{"compound": "V11S20 (vanadium sulfide)", "space_group": "C2/m, #12", "method": "r2SCAN", "atomic volume [Å3/atom]": 22.8}
{"compound": "Lu2HfS5", "space_group": "Cmcm", "method": "r2SCAN", "volumetric mass density [g/cm^3]": 5.59, "E_compound − E_competing phases [meV per atom]": 75, "cohesion energy [eV per atom]": 5.78}
{"compound": "K3Y3AgMg3CdAlSe5S7", "space_group": "P1", "method": "r2SCAN+rVV10", "E_f [eV per atom]": -1.65}
{"compound": "Sn5(PO4)6", "space_group": "R3", "method": "HSE06", "calculated band gap [eV]": 5.29}
{"compound": "yttrium cyanamide (Y2(CN2)3)", "space_group": "C2/m, #12", "method": "HSE06", "calculated direct band gap [eV]": 3.77, "calculated band gap with SOC [eV]": 3.56}
{"compound": "brownmillerite Fe2Sr2O5", "space_group": "Ima2, #46", "method": "r2SCAN+U", "calculated direct band gap [eV]": 2.31, "measured": "Fe2Sr2O5 (Ima2): band gap = 2.0 eV (film, optical transmission edge)"}
{"compound": "LiTlF4 (lithium thallium fluoride)", "space_group": "P6_3mc, #186", "method": "r2SCAN", "magnetization M [μB/atom]": 0.00}
{"compound": "Pt4Ge (platinum germanide)", "space_group": "I4/m, #87", "method": "r2SCAN", "E_f [eV per atom]": -0.11}
{"compound": "KBiO3", "space_group": "P6322", "method": "HSE06", "calculated direct band gap [eV]": 2.83, "calculated band gap with SOC [eV]": 2.80, "volumetric mass density [g/cm^3]": 5.73, "E_compound − E_competing phases [meV per atom]": 7, "measured": "KBiO3 (phase not stated): band gap = 2.04 eV"}
{"compound": "ScCoSb", "space_group": "F-43m", "system": "(100) surface", "method": "r2SCAN", "surface energy γ [J/m2]": 1.25}
{"compound": "Pb2Mn2O7", "space_group": "Fd-3m", "system": "(111) surface", "method": "RPBE", "adsorption energy of atomic oxygen at the GGA-RPBE level [eV]": 2.71, "adsorption energy of atomic chlorine at the GGA-RPBE level [eV]": 0.42, "oxygen adsorption energy minus chlorine adsorption energy calculated with the RPBE functional [eV]": 2.29}
{"compound": "ordered Hg0.25Zn0.75Se0.75S0.25", "space_group": "Cm, #8", "method": "HSE06 with spin-orbit coupling", "HSE06 direct–fundamental gap difference including SOC [eV]": 0.00, "decrease in the HSE06 bandgap on including SOC [eV]": 0.09}
{"compound": "Cs3C14 (cesium carbide)", "space_group": "R-3, #148", "method": "r2SCAN+rVV10", "atomic volume [Å3/atom]": 13.1}
{"compound": "CdMnO2 (cadmium manganese oxide)", "space_group": "R-3m, #166", "method": "r2SCAN+U", "overpotential for water oxidation to O₂ [V]": 1.11, "free energy change from *OH to *O [eV]": 1.02, "ΔG_OH* [eV]": 0.58, "absolute deviation of the OH* → O* reaction free energy from 1.6 eV [eV]": 0.58}
{"compound": "NiAlF7 (nickel aluminum fluoride)", "space_group": "P2_1, #4", "method": "HSE06", "calculated band gap [eV]": 2.24}
{"compound": "Ac2Hf2O7", "space_group": "Fd-3m", "method": "r2SCAN", "shear modulus [GPa]": 89, "elastic modulus [GPa]": 227}